Simulation summary

LiCl·H2O (space group Pmm2) was studied in r2SCAN+rVV10, where its cell volume per atom equals 11.5 Å3/atom. Measurements on LiH2ClO (Cmcm) find a volume of 11.10 Å³/atom (diffraction).
ErPt2In (space group P63/mmc) was studied in r2SCAN meta-GGA, where its cell volume per atom equals 19.8 Å3/atom.